Simulation summary

[DFT-r2SCAN] Ir2Ni3OsPt2 (space group P4/nmm, No. 129): calculated VBM–CBM gap = 0.00 eV
[RPBE] CeNiSi(11-20) surface (space group P63/mmc, No. 194): ΔE_ads of undissociated N2 at the RPBE level = -0.41 eV
[DFT-r2SCAN] AcIrSi (space group I41md): net spin moment = 0.00 μB per atom
[DFT-r2SCAN] HfIrPd2 (space group P4/mmm): theoretical density = 15.52 g/cm³, formation energy ΔEcp relative to the most competing phases = 81 meV atom⁻¹, cohesive energy = 6.21 eV/atom, electronic density of states at the Fermi level N(EF) = 0.72 per eV per atom
[DFT-r2SCAN] F7YZr (space group P42nm, No. 102): cell volume per atom = 15.5 Å³ per atom
[DFT-r2SCAN] GeHNaSi (space group P3m1, No. 156): net spin moment = 0.00 μB per atom
[VASP (PBEsol with hybrid band edges)] MoS2, doped with 10^20.7 cm⁻³ Nb, grown at 1100 °C with anion share 0.6: log10 of the free hole concentration p in cm⁻³ = 20.70, acceptor ionization energy = 0.177 eV, log₁₀ solid solubility (cm⁻³) = 20.47, chemical potential excess over saturation = 0.244 eV
[RPBE] EuPb2Sb2(0001) surface (space group P-3m1, No. 164): hydrogen adsorption energy calculated with the RPBE functional = 1.44 eV
[r2SCAN+rVV10] RaBe3O4 (space group P1): calculated direct gap Eg^dir = 4.13 eV
[DFT-r2SCAN] OPPa (space group P4/nmm, No. 129): rigidity modulus = 71 GPa, Young's modulus (Y) = 187 GPa
[r2SCAN+rVV10] BiClS (space group Pnma, No. 62): formation enthalpy = -0.81 eV/atom [lab value: formation enthalpy -208 kJ/mol (give or take 0.023, at 298 K, from decomposition pressures)]
[r2SCAN+rVV10] Sr3La5In8 (space group Pm-3m): highest magnetic moment on any atom = 0.20 Bohr magnetons, saturation magnetic polarisation Js = 0.02 T, magnitude of the spin polarization at the Fermi level = 23 %, energy gain of the FM state over the most stable alternative spin configuration = 45.4 meV per magnetic atom
[DFT-PBE] NbS2Sn (space group P63/mmc, No. 194): formation enthalpy = -0.90 eV/atom
[r2SCAN+rVV10] MgSe4Y2 spinel: theoretical density = 4.42 g/cm³, formation energy ΔEcp relative to the most competing phases = 7 meV atom⁻¹, cohesive energy = 5.02 eV/atom
[HSE06, with the vacuum from r2SCAN+rVV10] BiN2O8Tl(010) surface (space group P2/c, No. 13): ionisation energy calculated with HSE06 = 9.06 eV, electron affinity χ calculated with HSE06 = 6.31 eV
[DFT-PBE] AcAl3Ir2 (space group P6/mmm, No. 191): net spin moment = 0.00 μB per atom
[HSE06, with the vacuum from r2SCAN+rVV10] INbO6(11-20) surface (space group R-3, No. 148): ionisation energy calculated with HSE06 = 9.36 eV, electron affinity χ calculated with HSE06 = 6.12 eV
[golden rule with model ε(q) on k·p from HSE with spin-orbit coupling, exact exchange interpolated by composition] GaIn3Sb4 (ε = −0.5%): base-10 logarithm of the direct hole Auger coefficient = -26.39 cm⁶/s
[DFT-r2SCAN] O2SY2 (space group Amm2, No. 38): cell volume per atom = 17.7 Å³ per atom
[DFT-PBE] As2KRh5Zr (space group P4/mmm, No. 123): theoretical density = 7.76 g/cm³, cohesive energy = 5.25 eV/atom, electronic density of states at the Fermi level N(EF) = 0.60 per eV per atom
[r2SCAN+rVV10] BaPd2Sb2(103) surface (space group I4/mmm, No. 139): E_surf = 0.70 J/m^2
[r2SCAN+rVV10] beta-Li3O4Ta (space group C2/c, No. 15): net spin moment = 0.00 μB per atom
[r2SCAN+rVV10] CsI3Sr (space group Cmcm, No. 63): net spin moment = 0.00 μB per atom
[r2SCAN+U+rVV10] ClFeMoO4 (space group P4/nmm, No. 129): cell volume per atom = 16.1 Å³ per atom [lab value: volume 16.24 Å³/atom (diffraction)]
[our DFT code (PBEsol)] HfO2: polar orthorhombic HfO2 with 1 N, 1 Zr and 3 H added, and 1 Hf and 1 O removed, in charge state +2, structure 6e9517: E_rel (start = 0) = 0.70 eV
[DFT-r2SCAN] CaNNi(101) surface (space group P42/mmc, No. 131), without spin polarization: E_surf = 1.48 J/m^2
[HSE06, with the vacuum from r2SCAN+rVV10] SnGeS2 (space group Pmc21), (010) surface: ionisation energy calculated with HSE06 = 4.75 eV, HSE06 electron affinity of the most stable surface = 3.40 eV
[DFT-r2SCAN] Al2GeSiTc2 (space group C2, No. 5): theoretical density = 7.07 g/cm³, formation energy ΔEcp relative to the most competing phases = 42 meV atom⁻¹, cohesive energy = 5.23 eV/atom
[r2SCAN+rVV10] BaCd2I6 (space group Cmmm, No. 65): net spin moment = 0.00 μB per atom
[DFT-r2SCAN] B6Mg4O13 (space group I-43m, No. 217): net spin moment = 0.00 μB per atom
[our DFT code (PBEsol)] Si: the Si(001) surface with 3 N and 2 O added, structure 121ef4: E_rel (start = 0) = -0.13 eV
[r2SCAN+rVV10] PdRe(11-20) surface (space group P-6m2, No. 187): work function = 4.65 eV